We ran MACE-MPA-0 (machine-learned potential) on InPbAl₄ (space group P2/m) and found that its volume per atom is 21.6 Å^3/atom.

In the lab, Sr (Fm-3m) shows a volume of 56.32 Å³/atom (diffraction). We ran LDA on strontium (space group Im3̄m) and found that its volume per atom is 47.8 Å^3/atom.

We ran r²SCAN on ordered Si₀.₅Sn₀.₃₇₅Ge₀.₁₂₅ (space group Pm3̄m) and found that its volume per atom is 21.1 Å^3/atom.

In experiments on Fe2O3 (C2/c), the volume is 10.07 Å³/atom (293 K, diffraction). We ran PBEsol on diiron trioxide (space group R3̄c) and found that its volume per atom is 8.5 Å^3/atom.

Experiment gives Na (P63/mmc) a volume of 37.81 Å³/atom (5 K, diffraction). When Na (space group P63/mmc) is calculated with SevenNet-0 (machine-learned potential), the volume per atom is 37.5 Å^3/atom.

When In₂B₂N₂AsP (space group Pm) is calculated with PET-OMat-S (machine-learned potential), the volume per atom is 14.7 Å^3/atom.

We ran MACE-MPA-0 (machine-learned potential) on ordered Ge₀.₅Si₀.₅O₂ (space group Pmn2₁) and found that its volume per atom is 8.9 Å^3/atom.

When titanium orthosilicate (space group Cmmm) is calculated with MACE-MPA-0 (machine-learned potential), the volume per atom is 9.3 Å^3/atom.

When SrMg₂N₂ (space group P3̄m1) is calculated with PBE, the volume per atom is 14.7 Å^3/atom.

When ZrTaC₂ (space group P4/mmm) is calculated with PBE, the volume per atom is 12.0 Å^3/atom.

In experiments on WN (P-6m2), the volume is 10.23 Å³/atom (diffraction). We ran PBE on tungsten mononitride (space group P6₃mc) and found that its volume per atom is 11.9 Å^3/atom.

When Ta₄NbVN₆ (space group P3) is calculated with BLYP, the volume per atom is 11.6 Å^3/atom.

We ran PBE on In3GaN4 (space group Cm) and found that its volume per atom is 14.9 Å^3/atom.

We ran PBE on SnSi₂Ge₃ (space group Pmn2₁) and found that its volume per atom is 24.4 Å^3/atom.

When Sn₂Pt₂S₇Se (space group Cm) is calculated with PET-OMat-S+D3(BJ) (machine-learned potential), the volume per atom is 20.9 Å^3/atom.

In experiments on GaN (P63mc), the volume is 11.52 Å³/atom (diffraction). We ran PET-OMAD-S+D3(BJ) (machine-learned potential) on zinc-blende gallium mononitride and found that its volume per atom is 11.2 Å^3/atom.